Calculated properties

MnFeCo3Ni3 (space group R-3m), +0.75% biaxial strain in the (0001) plane
functional: DFT-PBEsol
magnetic moment: 1.41 μB per atom

rhombohedral VTaCSi (space group #160)
functional: DFT (LDA)
volume: 12.4 Å³ per atom

monoclinic GePb₃C₃Sn (space group #6)
functional: DFT-PBEsol
shortest distance from Pb to its first shell of neighbours: 2.259 Å
longest distance from Pb to its first shell of neighbours: 2.581 Å

orthorhombic SrPbTiSnO₆ (space group #47)
functional: DFT-HSE06
computed band gap: 4.05 eV

NbW₂S₆, nanosheet
functional: DFT-PBEsol
density of states within about 0.2 eV of the Fermi level: 0.353 states/eV per atom

orthorhombic MoGeSi (space group #62), (001) biaxial strain, ε = -1.2%
functional: PET-MAD-S 1.6 (machine-learned potential)
volume: 14.5 Å³ per atom

Ag2CaSiO4 (space group I-42m)
functional: BLYP
remark: doubtful: it includes the strain energy of another functional's geometry
formation energy: -1.85 eV per atom

BaLi2 (space group P6/mmm)
functional: PET-OMat-S (machine-learned potential)
lowest optical phonon at the zone centre (negative if imaginary): 155.2 cm⁻¹

AlSe, nanosheet, +1.5% uniaxial strain along the shortest lattice vector, other dimensions fixed
functional: DFT-PBEsol
hole mass (harmonic mean over directions): 0.748 m_e
energy relative to the unstrained cell: 1.155 meV/atom
uniaxial stress, positive in tension: 0.616 N/m

La3FeAl2O9 (space group P4/mmm)
functional: DFT-r2SCAN
density of states within about 0.4 eV of the Fermi level: 0.090 states/eV per atom
spin polarisation near the Fermi level: -33.61 %

orthorhombic HfZrSiGeO₈ (space group #44)
functional: DFT-PBEsol
electron effective mass: 0.43 electron masses

Ti2W5 (space group Fmmm), +2% uniaxial strain along [100]
functional: DFT-PBE
density of states within about 0.2 eV of the Fermi level: 0.854 states/eV per atom

BaO2 (space group Pnma), at 1.5 GPa
functional: DFT-r2SCAN
volume: 16.3 Å³ per atom
measured: BaO2 (I4/mmm) at ambient pressure: volume 16.52 Å³/atom (diffraction)

hexagonal Hf₃Cu₄Ge₂ (space group #189)
functional: LAK
computed band gap: 0.00 eV

trigonal Ga₂NP (space group #156)
functional: DFT-PBE
density: 4.743 g/cm³
mean distance to the nearest neighbour: 2.090 Å
lattice constant a: 3.554 Å
lattice constant c: 5.903 Å
mean distance from the P site to its 4 nearest neighbours: 2.303 Å

B2 LiAu
functional: DFT (LDA)
remark: doubtful
mean Fermi velocity: 11.53 10⁵ m/s

Er10NiAl3 (space group P63/mmc)
functional: DFT-PBE
formation energy: -0.28 eV per atom

antifluorite Li2Te (space group Fm-3m), at 1 GPa
functional: B3LYP
computed smallest direct gap: 4.674 eV

trigonal MgHg₃S₂Te₂ (space group #156)
functional: DFT-PBEsol
remark: doubtful: it includes the strain energy of another functional's geometry
formation energy: -0.43 eV per atom

tetragonal Ti₂PtAu (space group #123), using the Ti₂PtCu cell parameters
functional: DFT-PBEsol
remark: doubtful
mean Fermi velocity: 3.166 10⁵ m/s

Fe2PtNi (space group I4/mmm)
functional: DFT-PBE
magnetic moment: 1.69 μB per atom

orthorhombic LaAlO₃ (space group #74)
functional: DFT-r2SCAN
computed band gap: 4.24 eV
measured: LaAlO3 (perovskite): band gap 5.6 eV (d-state bandgap)

YPdGaO4 (space group I4mm)
functional: MACE-MPA-0 (machine-learned potential)
elastic constant C11: 287.6 GPa
elastic constant C12: 150.8 GPa
elastic constant C13: 28.43 GPa
elastic constant C33: 99.40 GPa
elastic constant C44: -10.06 GPa

YSc6N7 (space group C2/m)
functional: TPSS
remark: doubtful: so small a gap may close between the k-points
computed band gap: 0.02 eV

hexagonal SiGe₃ (space group #186)
functional: DFT-PBEsol
formation energy: 0.01 eV per atom

cubic NiHg₄ (space group #229), 4.5 GPa
functional: PET-OMat-S (machine-learned potential)
lowest optical phonon at the zone centre (negative if imaginary): 11.81 cm⁻¹

orthorhombic NbTaTi₂Si₄ (space group #25)
functional: PW91
computed band gap: 0.00 eV

hexagonal FePdAs (space group #189)
functional: DFT-PBE
remark: doubtful
lattice constant c: 3.704 Å

trigonal WSSe (space group #164), +1.5% [112̄0] uniaxial strain
functional: CHGNet 0.3.0+D3(BJ) (machine-learned potential)
lowest optical phonon at the zone centre (negative if imaginary): 17.51 cm⁻¹

orthorhombic ZrTaSi₂ (space group #47)
functional: DFT-PBEsol
computed band gap: 0.00 eV

tetragonal MnFeGa₂ (space group #123)
functional: DFT-PBE
magnetic moment: 1.06 μB per atom

tetragonal ZnCdO₂ (space group #123), (100)-plane biaxial strain: +3.6%, cell clamped out of plane
functional: DFT-PBEsol
density of states within about 0.2 eV of the Fermi level: 0.128 states/eV per atom
energy relative to the unstrained cell: 30.23 meV/atom
mean in-plane stress, positive in tension: 10.79 GPa